Calculated properties

[PET-OMAD-S (machine-learned potential)] Zn₄HgSe₃Te₂ [R3m]: volume per atom = 25.7 Å³/atom
[SCAN] InSc₃O₆ [Pc]: volume per atom = 11.6 Å³/atom
[DFT-r2SCAN] Nb₂TaTi₃C₆ [P2/m]: volume per atom = 10.7 Å³/atom
[PET-OMat-S (machine-learned potential)] AlAu₄ [R3̄m]: volume per atom = 17.8 Å³/atom; vs observed: AlAu4 (P213): volume 16.59 Å³/atom (diffraction)